DFT results

With LDA, we obtain for In substituting for Al (site 1 of 2) in Co2NiCuAl4 [Amm2] (1 in 16) (remark: doubtful: it includes the strain energy of another functional's geometry) a substitution energy of 1.68 eV.

Calculations on neutral Si_V in MoSiV2 [P42/mmc, No. 131] (supercell size: 32 atoms, reference: pure elements) with HSE06 (remark: doubtful: it includes the strain energy of another functional's geometry) yield an E_f of 1.18 eV.

Calculations on Sr substituting for In in AgInSe2 [R-3m] (1 in 7) with BEEF-vdW (remark: doubtful: it includes the strain energy of another functional's geometry) yield a substitution energy of -2.67 eV.

With r2SCAN, we obtain for the (110) facet of In2Mg4N [I41/amd, No. 141] (6.2 Å thin film) a near-Fermi-level density of states (DOS, window half-width ≈ 0.2 eV) of 0.424 states/eV per atom.

With AM05, we obtain for the (100) facet of ordered TlBr0.8I0.2 [C2/m, No. 12] (13.5 Å thin film) a calculated lowest direct bandgap of 2.493 eV.

With HSE06+D3, we obtain for a free-standing 2D crystal of bismuth selenide iodide (BiSeI) [P21/m, No. 11] (2-layer) a calculated electronic band gap of 2.06 eV. When bulk BiSeI (Pnma) is measured, the optical gap is 1.28 eV (optical absorption).

Calculations on CuHfPd2 [Pmmn, No. 59] with HSE06 yield a near-Fermi-level density of states (DOS, window half-width ≈ 0.2 eV) of 0.323 states/eV per atom.

Calculations on the (101) surface of Sr2YCu3O6 [P4/mmm] (10.7 Å film) with HSE06 (remark: doubtful) yield a WF of 3.75 eV.

Calculations on Si_Ga in GaRh9W2 [P4/mmm, No. 123] (1 out of 4) with r2SCAN yield a near-Fermi-level density of states (DOS, window half-width ≈ 0.4 eV) of 0.608 states/eV per atom.

With r2SCAN, we obtain for the (10-10) facet of Al3Ga2Mg3Pd [P-62m, No. 189] (17.8 Å thin film) a WF of 4.03 eV.

With LDA, we obtain for Ga_Rh in RhTi2 [I4/mmm, No. 139] (1 out of 9) a substitution energy of 1.23 eV.

With r²SCAN+D3(BJ)-ATM+SOC, we obtain for Si_In (4-fold site) in In4MgS8Sn [R3m, No. 160] (1 out of 8) a near-Fermi-level density of states (DOS, window half-width ≈ 0.4 eV) of 0.164 states/eV per atom.

Calculations on the (10-11) facet of Ag2Pt [P-3m1, No. 164] (9.2 Å thin film) with PBEsol yield a WF of 4.79 eV.

With r²SCAN+D3(BJ), we obtain for O substituting for F (5-fold site) in Fr2CuF5 [P4/mmm] (20% O) (remark: doubtful) a near-Fermi-level density of states (DOS, window half-width ≈ 0.4 eV) of 0.379 states/eV per atom and a spin polarisation in the vicinity of the Fermi level of -4.05 %.

With r2SCAN, we obtain for NbNiO4 [I41md, No. 109] a Debye temperature derived from elastic moduli of 602.8 K.

With PBEsol, we obtain for the (010) surface of OsBiSe [P21/c] (9.6 Å film) a WF of 4.53 eV.

With r2SCAN, we obtain for neutral Y_i in Al2Cu3Y [P6/mmm, No. 191] (54 atoms/cell) a greatest distance moved by any host atom of 0.951 Å.

Calculations on Al3Fe4 [I4/mmm, No. 139] with MACE-MPA-0 (machine-learned potential) (remark: without LO-TO splitting) yield a highest Γ-point phonon frequency of 357 1/cm.

With PBEsol+DMFT, we obtain for O9Sr3TaTi2 [P-3m1, No. 164] a maximum PM-phase persistent d-shell moment of 0.166 μB and an instantaneous d-shell moment (maximum over sites) of 1.247 μB.

Calculations on Al3TaTi2 [Cmmm, No. 65] with optB88-vdW (remark: doubtful: it includes the strain energy of another functional's geometry) yield a heat of formation of -0.36 eV per atom.

With PBEsol, we obtain for RuV5W4 [P4/mmm, No. 123] an average volume per atom of 14.0 Å3/atom.

Calculations on neutral Vac_As (3-fold site) in As2CsInMg [C2/m, No. 12] (30 atoms/cell) with r2SCAN yield a mean radial displacement of the defect's first coordination shell (positive outward) of -0.094 Å and a greatest distance moved by any host atom of 0.187 Å.

With PBEsol+DMFT, we obtain for Mn3Sn2 [R-3m, No. 166] (remark: not the ground state) a maximum PM-phase persistent d-shell moment of 1.640 μB, an instantaneous d-shell moment (maximum over sites) of 2.503 μB and a QP mass enhancement of 3.816.

With PET-OMat-S (machine-learned potential), we obtain for the (001) surface of α-CsReO4 [I41/amd] (7.3 Å film) an E_surf of 0.10 J/m2.

Calculations on the (110) facet of O4TiW [I41md, No. 109] (9.5 Å thin film) with HSE12 yield a WF of 4.72 eV.

With LDA, we obtain for a sheet of As2OS2 [P1] (1 layer) (remark: doubtful) a hole eff. mass (directional harmonic avg.) of 1.608 m_0.

With HSE06, we obtain for the (100) facet of InTi8 [I4/mmm, No. 139] (4.4 Å thin film) (remark: doubtful: it includes the strain energy of another functional's geometry) an E_surf of 2.24 J/m2.

Calculations on Au_Si in Co2HfSi2 [I4/mmm, No. 139] (1 out of 10) with AM05 (remark: doubtful: it includes the strain energy of another functional's geometry) yield a substitution energy of 2.74 eV.

Calculations on the (001) facet of CrLa2O6 [C2/c, No. 15] (4.0 Å thin film) with GW (G₀W₀@PBEsol) yield a calculated electronic band gap of 6.03 eV. Measurements on bulk CrLa2O6 (C2/c) find a band gap of 2.39 eV (powder, diffuse reflectance absorption edge).

Calculations on neutral Vac_Al (site 1 of 3) in Al3CoNi3Pt [P4mm, No. 99] (supercell size: 32 atoms, reference: pure elements) with r2SCAN yield an E_f of 2.47 eV.

With r2SCAN, we obtain for O3SZn4 [I-42m, No. 121] an average volume per atom of 13.5 Å3/atom.

With PBEsol, we obtain for Ca3Ga4Si2 [C2/m] (remark: without LO-TO splitting) a highest Γ-point phonon frequency of 367 1/cm.